In1 N1 Zr2 [#160] by AM05 -> atomic volume 17.1 Å³ per atom
Al2 As4 Be1 Si1 [#121] by DFT-PBEsol -> atomic volume 20.8 Å³ per atom
Na2 S2 Se2 Si1 Zn1 [#42] by DFT-PBEsol -> atomic volume 23.9 Å³ per atom
Au1 Ca4 Zn1 [#123] by SG4 -> DOS within ~0.2 eV of E_F 0.883 states/eV per atom
Ca2CoO3 [Immm] by BEEF-vdW -> atomic volume 12.7 Å³ per atom [expt.: Ca2CoO3 (Cm): volume 19.71 Å³/atom (diffraction)]
AlCl3 [R-3], at 6 GPa by vdW-DF2 -> atomic volume 19.9 Å³ per atom [expt.: AlCl3 (C2/m) at ambient pressure: volume 22.09 Å³/atom (diffraction)]
In1 N1 V2 [#166] by DFT-r2SCAN -> calculated E_g 0.00 eV
Cd3 Co1 O4 [#47] by DFT-PBEsol -> E_f -0.85 eV/atom
Al1 Ba1 Ga1 Se4 [#40], uniaxial [001] strain of +3% by DFT-PBEsol -> static dielectric constant ε_0 9.5
Mg3Hf4Zr2 [P-1] by SG4 -> atomic volume 22.3 Å³ per atom
Cu1 Lu1 O2 [#194] by DFT (LDA) -> average electron effective mass 0.66 m_e
Ru4CuPtAl6 [C2/m] by DFT-r2SCAN -> calculated E_g 0.00 eV